First-principles data

tetragonal Ba2SiO4 [I4/mmm, No. 139] by r2SCAN0 (remark: without LO-TO splitting) → highest zone-center phonon 725 cm-1 [lab value: Ba2SiO4 (Pnma): highest zone-centre phonon = 910 cm⁻¹ (powder, Raman)]
(110) tetragonal Al2SiTe surface [I-42d, No. 122] by r²SCAN → ionization potential 5.14 eV
orthorhombic Tl2S3 [Cmc21, No. 36] by HSE → calculated least direct gap 1.39 eV
hexagonal Be3BaO4 [P-62c, No. 190] by r2SCAN, on the structure from HSE06, of the electrons alone, at long wavelengths → refractive index in r2SCAN 1.785, birefringence in r2SCAN 0.022
tetragonal MnCaC [P42/nnm, No. 134] by r²SCAN → bulk modulus 71 GPa
hexagonal In2ZnS4 [P-3m1, No. 164] by r2SCAN+rVV10 → shear modulus 16 GPa, Young's modulus 43 GPa
SbAs3Se6 [P21/m] by phonons at Γ and the response to a field (r2SCAN+rVV10) → static permittivity, as AMSET was given it 70.3, polar phonon's effective energy 15 meV
(211) orthorhombic MgLiNaCl4 surface [Imma, No. 74] by r²SCAN → surface energy 0.22 J/m2